Calculated properties

tetragonal Ba2SrSn3O9 (space group P4/mmm)
functional: PBEsol
energy of formation: -2.29 eV/atom

HfZr2TiO8 (space group I-4)
functional: HSE06
theoretical band gap: 5.05 eV

AlAs, keeping the GaAs lattice
functional: GFN1-xTB (tight binding)
remark: without LO-TO splitting
top optical phonon: 278 cm-1
lab value: unstrained AlAs (zinc blende, F-43m): highest zone-centre phonon = 363 cm⁻¹ (Raman)

trigonal Tl2Ga2Se3Te (space group P3m1)
functional: r²SCAN+D3(BJ)
energy of formation: -0.36 eV/atom

FeSi-type OsSi
functional: SevenNet-l3i5 (machine-learned potential)
bulk modulus: 145 GPa

IrNiSi2 (space group Pmm2), +1% biaxial strain in the (001) plane
functional: PBEsol
volume: 12.6 Å³/atom

monoclinic Hf2Sn2S7Te (space group Cm)
functional: PET-OMAD-S (machine-learned potential)
lowest optical phonon at the zone centre (negative if imaginary): 38.45 cm⁻¹

tetragonal SrPd2AsP (space group I4mm)
functional: LDA
density of states within about 0.2 eV of the Fermi level: 0.395 states/eV per atom